Simulation summary

Sr2VSbO6 in Cmc21 was studied in r2SCAN meta-GGA, where its calculated min. direct gap equals 3.03 eV.
Rb2Te3 in Immm was studied in DFT-LDA, where its formation energy equals -0.74 eV per atom.
Within r2SCAN meta-GGA, Zr3Ge2N2 in R-3m is found to have a formation energy of -1.16 eV per atom.
HfMo7N12 in Cm was studied in DFT (PBEsol), where its shear modulus of elasticity equals 147 GPa and its Young's modulus equals 366 GPa.
Within a learned potential, on slabs that it relaxed and DFT didn't, alpha-lead dioxide is found to have a Wulff-averaged surface energy from slabs optimized by a machine learning interatomic potential without DFT relaxation of 0.99 J m-2, a surface area share of the dominant form in the equilibrium morphology (slabs relaxed by ML potential, not DFT) of 42 %, an equilibrium crystal shape (ECS) flatness (slabs relaxed by ML potential, not DFT) of 1.28, a Wulff shape elongation (MLIP-relaxed slabs, no DFT relaxation) of 1.07 and an ECS sphericity from MLFF-relaxed slabs without DFT relaxation of 0.92.
ordered In1.5Al5.5O9 in R32 was studied in r2SCAN+rVV10, where its average volume per atom equals 11.7 Å³/atom.
Within r2SCAN meta-GGA, a H interstitial in La4Ti26N39 in P-1 is found to have a binding energy of an extra hydrogen atom to the host lattice of 1.94 eV, a ΔV on adding one H atom of -0.5 Å³ and a net cell magnetic moment change ΔM for one added H atom of 0.00 Bohr magnetons.
Within r2SCAN meta-GGA, Ir6CuBeGa4 in P4mm is found to have a formation energy of -0.41 eV per atom.
Within r2SCAN+rVV10, Se5S in C2 is found to have a bulk modulus of 20 GPa.
Within r2SCAN meta-GGA, LiInN in P-6m2 is found to have an average volume per atom of 13.3 Å³/atom.
Ni8Ge7Si in Pm was studied in r2SCAN meta-GGA, where its average volume per atom equals 13.1 Å³/atom.
Within r2SCAN+U, Ti6CCl14 in Cmce is found to have an average volume per atom of 22.6 Å³/atom.
Within r2SCAN meta-GGA, PtGe3O8 in C2/m is found to have a bulk modulus of 251 GPa.
Within HSE06+D3, α-tin monoxide is found to have a formation energy of -1.29 eV per atom. Measurements on it find a formation enthalpy of -68.4 kcal/mol (single crystal, 298 K).
beta-lead(II) oxide in Pbcm was studied in HSEsol, where its calculated min. direct gap equals 3.41 eV, its calculated band-gap energy (incl. SOC) equals 2.88 eV and its ρ equals 9.47 g cm⁻³. In experiments on it, the band gap is 2.7 eV (at an unstated temperature) and the density is 9.642 g/cm³ (massicot, X-ray density). In experiments on PbO (P4/nmm), the smallest direct gap is 2.84 eV (300 K, optical absorption).
Within HSE06 hybrid DFT, HgOS in P1 is found to have a calculated band gap of 2.75 eV.
Within r2SCAN meta-GGA, Ce2ZrO6 in P21/m is found to have a bulk modulus of 169 GPa.
Al2TeO6 in P42/mnm was studied in r2SCAN meta-GGA, where its ρ equals 5.32 g cm⁻³, its energy above the convex hull of competing phases equals -128 meV atom⁻¹ and its cohesive energy equals 5.32 eV per atom.
Within HSE06, as a correction to r2SCAN, the TlBiTiO4 (100) surface in P21/c (against: CdTe) is found to have an ionization energy I from DFT-HSE06 of 5.32 eV and a depth of the HSE06 conduction band minimum below the vacuum level of 1.68 eV.
ZnBeSi2N4 in Pc was studied in r2SCAN meta-GGA, where its formation energy equals -1.15 eV per atom.
Within r2SCAN, against HSE06's band edges, a Sb atom occupying a Te lattice site in Cs2CuNbOTe3 in P21/c is found to have an acceptor charge transition level referenced to the VBM of 1.35 eV and a distance of the deepest charge transition level from the closer band edge of 0.85 eV.
Al5GeP4 in I-4m2 was studied in DFT (PBEsol), where its calculated band gap equals 0.00 eV.
Within HSE06 hybrid DFT, TlScHf2S6 in P-31m is found to have a calculated band gap of 2.11 eV.
BaTiSiO5 in C2/c was studied in HSE06 hybrid DFT, where its average volume per atom equals 12.9 Å³/atom.
Tl2ScGaSe4 in P2/m was studied in r2SCAN meta-GGA, where its average volume per atom equals 27.1 Å³/atom.
D03 TbMg3 was studied in r2SCAN meta-GGA, where its bulk modulus equals 43 GPa.
Within revTPSS, MgNi14In4SbN4 in P21/m is found to have a magnetization M of 0.00 Bohr magnetons per atom.
Within r2SCAN meta-GGA, the Bi3Pd3O11 (110) surface in Pn-3 is found to have a surface energy σ of 1.30 J m-2.
RbTaTeO6 in Imma was studied in r2SCAN, harmonic, where its minimum optical phonon frequency at q = 0 (r2SCAN, imaginary given as negative) equals 36 1/cm, its ω_max(Γ) (r2SCAN, no LO-TO splitting) equals 932 1/cm, its lowest cell-doubling phonon frequency (r2SCAN, negative if imaginary) equals 30 1/cm, its largest imaginary phonon frequency (r2SCAN, given as negative, 0 if none) equals 0 1/cm, its highest r2SCAN phonon frequency equals 942 1/cm and its mean phonon wavenumber at the r²SCAN level equals 358 1/cm.
Within r2SCAN+rVV10, CaHgO2 in R-3m is found to have a ρ of 6.68 g cm⁻³, an energy above the convex hull of competing phases of -90 meV atom⁻¹ and a cohesive energy of 4.12 eV per atom.
Sc2ZrTl2B4 in P-3m1 was studied in r2SCAN meta-GGA, where its formation energy equals -0.66 eV per atom.
the high-temperature barium germanate (001) surface was studied in r2SCAN meta-GGA, where its ionization potential (semilocal DFT) equals 5.80 eV and its depth of the conduction band minimum below the vacuum level in semilocal DFT equals 1.41 eV.